DFT results

With rev-vdW-DF2, we obtain for a nanosheet of rhombohedral CuGaO2 (R3m) (2 layers) a mean density of states in a window of roughly ±0.2 eV centred on EF of 0.367 states/eV per atom.
With PET-OMat-S (machine-learned potential), we obtain for Pb_Ca in orthorhombic Ca2BiNbO6 (Amm2) (1 in 8) an energy of substitution of 3.82 eV.
Calculations on the (110) surface plane of orthorhombic FePtNi2 (Pmmm) (8.4 Å film) with DFT (PBEsol) yield a surface energy per unit area of 2.05 J m⁻².
With DFT (PBEsol), we obtain for Ta_V in cubic VRu2Fe (Fm-3m) (1 in 8) (remark: doubtful: the average over energy may be far from the value at the Fermi level itself, and can even change the other way) a spin polarisation in the vicinity of the Fermi level of -16.96 %.
Calculations on the (001) surface of monoclinic CoSb2 (P21/c) (5.8 Å film) with DFT-LDA yield a surface energy per unit area of 1.07 J m⁻².
With r2SCAN meta-GGA, we obtain for tetragonal HfZr4N5 (I4/m) a mean density of states in a window of roughly ±0.4 eV centred on EF of 0.320 states/eV per atom.
With HSE06 hybrid DFT, we obtain for WZ InP a calculated minimum vertical band gap of 1.568 eV. In experiments on InP (P63mc), the band gap is 1.42 eV (nanostructure, 300 K, photoluminescence).
Calculations on the (110) surface plane of rock-salt LuS (Fm-3m) (5.6 Å film) with PBE+D3(BJ) yield a surface energy per unit area of 1.43 J m⁻².
With DFT (PBEsol), we obtain for the (001) surface plane of tetragonal LiBeAs (P4/nmm) (12.1 Å film) a calculated band gap of 1.06 eV.
Calculations on HfV2C3 (Immm) with DFT (PBEsol) yield a formation energy of -0.53 eV per atom.
Calculations on a nanosheet of 1T-TiSe2 (1 layer) with DFT-LDA yield an E_vac − EF of 5.45 eV.
Calculations on hexagonal Fe2SeTe (P-6m2) with PET-OMat-S (machine-learned potential) yield an elastic constant C44 of 13.08 GPa, a Poisson's ratio (Hill) of 0.375, a polycrystalline P-wave velocity of 3.348 km/s, a transverse sound velocity vt of the polycrystalline aggregate of 1.496 km/s and a ΘD (elastic) of 191.6 K.
Calculations on trigonal FePtNi (P3m1) with DFT (PBEsol) yield a total magnetic moment per atom of 1.22 Bohr magnetons per atom.
With AM05, we obtain for Ga_Al in trigonal Ti4Al2CN (P-3m1) (25% Ga) a mean density of states in a window of roughly ±0.4 eV centred on EF of 0.412 states/eV per atom.
With DFT (PBE), we obtain for the (11-20) surface plane of CuPt-ordered InAlP2 (12.1 Å film) an ionization potential of 5.45 eV.
With r2SCAN meta-GGA, we obtain for Si_As in hexagonal Rb3As (P63/mmc) (1 in 6) (remark: doubtful) a mean density of states in a window of roughly ±0.4 eV centred on EF of 0.284 states/eV per atom.
Calculations on the (111) surface plane of Cu3Au-type PdCu3 (4.3 Å film) with WC (remark: doubtful: it includes the strain energy of another functional's geometry) yield a surface energy per unit area of 1.63 J m⁻².
Calculations on a nanosheet of AlCl3 (under +1% of biaxial strain in its plane) with PBEsol+D3(BJ) yield a conduction band minimum below the vacuum level of 2.38 eV.
With DFT (PBE), we obtain for neutral Mo_Ti in cubic Ti2MoAl (Fm-3m) (32-atom cell, from the pure elements) (remark: doubtful: it includes the strain energy of another functional's geometry) a defect formation energy of 0.38 eV.
Calculations on the (110) surface plane of tetragonal InAlN2 (I-42d) (6.6 Å film) with HSE06 hybrid DFT yield a calculated band gap of 2.16 eV. In the lab, Al0.5In0.5N (alloy, wurtzite, P63mc) shows an optical gap of 2.56 eV (film, sputtered on sapphire, degenerate n-type 10^20-10^21 cm-3, Burstein-Moss shifted).
With DFT (PBE), we obtain for the (10-11) surface of Ni3S2 (R32) (8.1 Å film) a mean density of states in a window of roughly ±0.2 eV centred on EF of 0.590 states/eV per atom.
With DFT (PBE), we obtain for orthorhombic SnGe5 (Imm2) (under +1.6% of biaxial strain in the (100) plane ({110} on the underlying cubic axes)) a mean density of states in a window of roughly ±0.4 eV centred on EF of 0.068 states/eV per atom.
Calculations on Bi_Se in trigonal SnSSe (P3m1) (under -1.2% of biaxial strain in the (0001) plane, 1 in 9) with DFT-LDA yield a calculated HOMO-LUMO energy gap ΔEHL of 0.000 eV.
With MACE-MPA-0 (machine-learned potential), we obtain for a neutral vanadium antisite on the niobium site (site 3 of 3) in trigonal Nb3VSe8 (P3m1) (36-atom cell, from the pure elements) (remark: doubtful: it includes the strain energy of another functional's geometry) a defect formation energy of 0.35 eV.
With DFT (PBE), we obtain for tetragonal RuIr (P4/mmm) a resistivity–mean free path product in the basal plane of 3.920 10⁻¹⁶ Ω m², a c-axis resistivity scaling figure of merit (ρ0λ) of 4.061 10⁻¹⁶ Ω m², a Poisson's ratio (Hill) of 0.224, a polycrystalline P-wave velocity of 6.065 km/s, a transverse sound velocity vt of the polycrystalline aggregate of 3.618 km/s and a ΘD (elastic) of 493.1 K.
With PBEsol+D3, we obtain for a nanosheet of rhombohedral CdCl2 (R-3m) (5 layers) an ionization potential of 8.04 eV.
With HSE06@PBE, we obtain for monoclinic HfPtSe4 (C2/m) a calculated band gap of 0.67 eV.
With DFT (PBE), we obtain for Na2AgAl3O6 (C2/m) a conduction-band effective mass of 0.36 m₀.
Calculations on the (11-20) surface plane of rhombohedral TiMoC2 (R-3m) (4.5 Å film) with WC yield an E_vac − EF of 4.08 eV.
Calculations on BaPb2Zn3O6 (C2) with DFT (PBE) yield an average volume per atom of 16.6 A^3/atom.
Calculations on the (110) surface of GeSiC2 (I-42d) (7.9 Å film, hydrogen-capped) with HSE06@PBE yield an ionization potential of 5.42 eV.
With PET-OMAD-S (machine-learned potential), we obtain for the (11-20) surface plane of rhombohedral InGaPSb (R3m) (8.6 Å film) a surface energy per unit area of 0.34 J m⁻².